At the DFT-PBE level, a two-dimensional crystal of InCr3O4Cl4 (remark: doubtful) shows an ionization potential of 5.65 eV. According to DFT-PBEsol, neutral antisite S on the W sublattice in a sheet of WS2 (tungsten sulfide) (36-atom cell) has an ionization potential of 5.30 eV. According to hybrid DFT (HSE06), the (100) surface of BaTe3 (P-421m) (7.9 Å film) has an ionization potential of 5.69 eV. At the SCAN level, the (11-20) facet of rhombohedral ScAlSb2 (scandium aluminum antimonide) (R3m, no. 160) (4.5 Å film) (remark: doubtful: the cells may differ in a second way, such as a distortion that only some of them made, so their differences needn't come from the stated change) shows an ionization potential of 5.11 eV. According to HSE06@PBE, the (11-20) trigonal Al2PSb surface (P3m1, no. 156) (6.1 Å film) has an ionization potential of 5.42 eV. According to PW91, the (11-20) surface of hexagonal LiO (P63/mmc) (7.9 Å film) has an ionization potential of 4.56 eV. At the DFT (r2SCAN) level, the (11-20) trigonal MgCdSSe surface (P3m1, no. 156) (6.3 Å film) shows an ionization potential of 6.40 eV. At the HSE06@PBE level, the (11-20) rhombohedral Pb2SSe surface (R-3m, no. 166) (8.5 Å film) shows an ionization potential of 5.00 eV. According to PW91, the (010) facet of monoclinic CoP2 (cobalt phosphide) (P21/c, no. 14) (11.1 Å film) has an ionization potential of 5.17 eV. According to DFT (LDA), a two-dimensional crystal of rhombohedral GeSb2Se2Te2 (R3m, no. 160) (1 layer) (remark: doubtful) has an ionization potential of 5.91 eV. At the DFT-PBE level, the (010) facet of orthorhombic CdZn2O3 (cadmium zinc oxide) (Imm2, no. 44) (5.1 Å film) shows an ionization potential of 6.11 eV. At the DFT (LDA) level, a two-dimensional crystal of monoclinic Bi2Sb2SeTe5 (Pm, no. 6) (2 layers) (remark: doubtful) shows an ionization potential of 4.98 eV. According to r²SCAN+D4, the (110) facet of monoclinic BaMg2N2 (barium magnesium nitride) (P2/m, no. 10) (5.4 Å film) has an ionization potential of 2.29 eV. According to DFT-PBE, the (010) surface of La2OS2 (Pnma) (6.1 Å film) has an ionization potential of 4.84 eV. At the PBE0@PBE level, the (100) facet of orthorhombic AgLiS (silver lithium sulfide) (Cmcm, no. 63) (6.8 Å film) shows an ionization potential of 6.08 eV. At the DFT-PBEsol level, the (10-10) surface of Ga3Sc2AlN6 (P31m) (14.8 Å film) shows an ionization potential of 4.25 eV. According to RPBE, the (11-20) facet of trigonal Mg2CdZnS4 (magnesium cadmium zinc sulfide) (P3m1, no. 156) (6.0 Å film) has an ionization potential of 5.88 eV. At the DFT (LDA) level, a sheet of MnBi2Se2Te2 (R-3m) (1 layer) shows an ionization potential of 4.90 eV. At the r²SCAN+rVV10 level, the (0001) corundum-type In2O3 surface (4.9 Å film) shows an ionization potential of 5.71 eV. In experiments on In2O3 (Ia-3), the ionisation energy is 8.15 eV. According to DFT-PBE, the (110) zinc-blende SiGe surface (13.8 Å film, hydrogen-capped) has an ionization potential of 4.52 eV. At the LAK level, a sheet of In4TeSe2S (Pm) (2 layers) (remark: doubtful) shows an ionization potential of 6.01 eV. According to DFT (r2SCAN), the (11-20) surface of Al5PAs3Sb (R3m) (4.0 Å film) has an ionization potential of 5.88 eV. According to rev-vdW-DF2, the (001) alpha-MgH2 surface (15.0 Å film) has an ionization potential of 5.61 eV. At the LAK level, the (11-20) trigonal Al2NP surface (P3m1, no. 156) (8.7 Å film) shows an ionization potential of 5.37 eV. At the DFT-PBEsol level, the (11-20) rhombohedral InGaPSb surface (R3m, no. 160) (4.2 Å film) shows an ionization potential of 5.22 eV. According to HSE06@PBE, the (11-20) surface of KLuF4 (R-3m) (5.8 Å film) has an ionization potential of 10.55 eV. At the hybrid DFT (HSE06) level, the (100) monoclinic Pb6S5Se surface (C2/m, no. 12) (19.2 Å film) shows an ionization potential of 4.72 eV. According to HSE06@PBE, a (11-20)-cut slab of InGaN2 (indium gallium nitride) (about 8 Å thick (on the ordered crystal's own axes), with Bi for the outermost In) has an ionization potential of 5.41 eV. At the DFT (LDA) level, a sheet of Nb3Br8 (R-3m) (2 layers) shows an ionization potential of 4.76 eV. At the vdW-DF-cx level, a two-dimensional crystal of orthorhombic GeS (Pnma, no. 62) (2 layers) shows an ionization potential of 5.03 eV. In experiments on GeS (orthorhombic layered, Pnma), the ionisation energy is 5.74 eV (XPS). According to DFT-PBEsol, the (100) facet of orthorhombic Ag2Se (silver selenide) (Cmcm, no. 63) (6.9 Å film) has an ionization potential of 5.23 eV. According to DFT-PBEsol, the (100) surface of In2GaAs2Sb (Imm2) (4.3 Å film) has an ionization potential of 5.04 eV.